Sr2Zn2As3 [C2/m] by an optimally tuned hybrid with spin-orbit coupling -> calculated band gap 0.66 eV
NdBiAl2O6 [R3] by HSE06 hybrid DFT (remark: 4f levels left out) -> calculated band gap 4.34 eV
GaTe [R-3m] by HSE06+D3 -> calculated band gap 0.49 eV; vs expt.: GaTe (C2/m): band gap 1.65 eV (room-temperature photoluminescence peak)
CaAl2O4 [P21] by HSE06 hybrid DFT -> calculated band gap 6.08 eV
Ta2O5 [Pmmn] by r2SCAN meta-GGA -> calculated band gap 2.86 eV; vs expt.: Ta2O5 (Amm2): band gap 4.0 eV (powder, diffuse reflectance)
Cu3In [P63/mmc] by DFT (PBEsol) -> calculated band gap 0.00 eV
Sr2Bi2O5 [P21/m] by r2SCANh -> calculated band gap 3.29 eV
Nb9O21(AsO4) [I-4] by DD-r2SCANH with spin-orbit coupling -> calculated band gap 4.35 eV
Hf2Te [C2/m] by r2SCAN meta-GGA -> calculated band gap 0.00 eV
CCl2F2 [Fdd2] by HSE06 hybrid DFT -> calculated band gap 7.23 eV
Ra5Ta4O15 [P-3m1] by HSE06 hybrid DFT -> calculated band gap 4.62 eV
trigonal Y2O2S by HSE06 hybrid DFT -> calculated band gap 4.14 eV; vs expt.: band gap 4.7 eV
LaP7 [P21/c] by G0W0 with spin-orbit coupling -> calculated band gap 1.44 eV
Hf3SnO8 [P1] by DD-r2SCANH with spin-orbit coupling -> calculated band gap 6.28 eV
Cs2WSe4 [Pnma] by HSE06 hybrid DFT -> calculated band gap 2.26 eV
RbLiZn3O4 [Cm] by TASK -> calculated band gap 3.18 eV
KPd2O3 [R-3m] by HSE06 hybrid DFT -> calculated band gap 1.96 eV
ordered Mg0.5Hg0.5S [I-42d] by HSEsol -> calculated band gap 2.23 eV
ordered Cd0.2Zn0.8Te [I-4] by HSE06 hybrid DFT -> calculated band gap 2.14 eV
chalcopyrite CdSiAs2 [I-42d] by an optimally tuned hybrid with spin-orbit coupling -> calculated band gap 1.41 eV; vs expt.: band gap 1.55 eV (chalcopyrite, at Γ)
ZrSnO4 [Cmmm] by HSE06+D3 -> calculated band gap 4.08 eV
Ge3P4 [I-42m] by HSE06 hybrid DFT -> calculated band gap 0.56 eV
La5Pd5Cu2 [C2/m] by r2SCAN meta-GGA -> calculated band gap 0.00 eV
pyrite-type CdS2 [Pa-3] by HSE06 hybrid DFT -> calculated band gap 2.19 eV